{"compound": "Hf8CN5", "space_group": "P1", "method": "r2SCAN meta-GGA", "lattice constant a [Å]": 4.536, "lattice constant b [Å]": 5.577, "lattice constant c [Å]": 8.494}
{"compound": "Cs6GaBAs4", "space_group": "C2", "method": "GGA-PBEsol", "remark": "doubtful", "hole mass (harmonic mean over directions) [m_e]": 2.114}
{"compound": "Pt4S2Se5Te", "space_group": "P3m1", "system": "neutral Pt vacancy (site 3 of 4), 36-atom cell", "method": "r2SCAN meta-GGA", "density of states within about 0.4 eV of the Fermi level [states/eV per atom]": 0.315}
{"compound": "ZrNi2Si2", "space_group": "I4/mmm", "system": "silicon-site tin (Sn_Si), 1 in 10", "method": "r2SCAN meta-GGA", "substitution energy [eV]": 2.00}
{"compound": "La2CuO4", "space_group": "Cmce", "system": "Ga substituting for Cu, 1 in 4", "method": "r2SCAN meta-GGA", "density of states within about 0.4 eV of the Fermi level [states/eV per atom]": 0.080}
{"compound": "AlBr4", "space_group": "P-1", "method": "HSE06+D3(BJ)", "computed widest gap near the Fermi level [eV]": 3.502, "computed gap between filled and empty levels [eV]": 3.502}
{"compound": "RbK2P", "space_group": "Fm-3m", "method": "r2SCAN+SOC", "volume [Å³/atom]": 31.8}
{"compound": "ZnAl2Se4", "space_group": "I41/amd", "system": "aluminum-site gallium (Ga_Al), 1 in 8", "method": "r2SCAN+D3(BJ)", "computed widest gap near the Fermi level [eV]": 1.476, "computed gap between filled and empty levels [eV]": 1.476, "measured": "undoped ZnAl2Se4 (I-4): band gap = 3.5 eV (single crystal, 298 K)"}
{"compound": "Sn3Si4C3", "space_group": "P1", "system": "neutral C vacancy (site 3 of 3), 30-atom cell, from the pure elements", "method": "SCAN+rVV10", "remark": "doubtful: it includes the strain energy of another functional's geometry", "formation energy [eV]": -2.18}
{"compound": "Eu2CN2Cl2", "space_group": "C2/m", "system": "(100) surface, 14.2 Å film", "method": "r2SCAN meta-GGA", "electron affinity [eV]": 1.29}
{"compound": "Ge3SSe5", "space_group": "P31m", "method": "PET-MAD-S 1.6+D3(BJ) (machine-learned potential)", "bulk modulus [GPa]": 46}
{"compound": "BaAu3Bi3", "space_group": "P63/m", "method": "r2SCAN+D3(BJ)-ATM", "density of states within about 0.4 eV of the Fermi level [states/eV per atom]": 0.361}
{"compound": "CaZnAl", "space_group": "C2/m", "system": "zinc-site magnesium (Mg_Zn), 1 in 12", "method": "r2SCAN meta-GGA", "density of states within about 0.4 eV of the Fermi level [states/eV per atom]": 0.439}
{"compound": "Ga2Al2PAs3", "space_group": "Fmm2", "system": "Si substituting for As (site 1 of 2), 1 in 12", "method": "DFT-LDA", "remark": "doubtful: it includes the strain energy of another functional's geometry", "substitution energy [eV]": 1.81}
{"compound": "CaAuAgIn(110) slab", "space_group": "F-43m", "system": "4.9 Å film", "method": "SG4", "surface energy [J/m2]": 0.72}
{"compound": "Ti6CoSb2", "space_group": "P-62m", "method": "DFT-LDA", "density of states within about 0.4 eV of the Fermi level [states/eV per atom]": 1.050}
{"compound": "InPO4(100) slab", "space_group": "I-4", "system": "7.8 Å film", "method": "HSE12s", "remark": "doubtful: it includes the strain energy of another functional's geometry", "surface energy [J/m2]": 0.44}
{"compound": "TaMo3ReS10", "system": "molybdenum-site indium (In_Mo) (site 3 of 3) in a sheet, 1 in 6", "method": "HISS", "remark": "doubtful", "work function [eV]": 5.60}
{"compound": "SeO3", "space_group": "R-3c", "method": "SevenNet-l3i5 (machine-learned potential)", "volume [Å³/atom]": 9.8, "measured": "SeO3 (P-421c): volume = 15.32 Å³/atom (diffraction)"}
{"compound": "Ti4CuBi2", "space_group": "I4/mcm", "method": "HSE06 hybrid DFT", "remark": "doubtful: it includes the strain energy of another functional's geometry", "formation energy [eV/atom]": -0.14}
{"compound": "Co5Pt3Pd2", "space_group": "P4/mmm", "method": "DFT-LDA", "density of states within about 0.4 eV of the Fermi level [states/eV per atom]": 1.315, "spin polarisation near the Fermi level [%]": -59.30, "largest spin moment on one atom [μB]": 1.837}
{"compound": "ordered Sr0.2Ca0.8S", "space_group": "C2/m", "method": "HSE06 hybrid DFT", "lattice constant a [Å]": 13.53, "lattice constant b [Å]": 4.077, "lattice constant c [Å]": 9.996, "density [g/cm³]": 2.825, "mean distance to the nearest neighbour [Å]": 2.846, "β of the conventional cell [°]": 119.5}
{"compound": "BaSrBi2Cu2S6", "space_group": "Amm2", "method": "optPBE-vdW", "formation energy [eV/atom]": -1.07}
{"compound": "Cu3V2O8", "space_group": "P21/c", "method": "PBEsol+DMFT", "remark": "not the ground state", "largest lasting moment of a d shell in the paramagnet [μB]": 0.879, "largest instantaneous moment of a d shell [μB]": 0.965}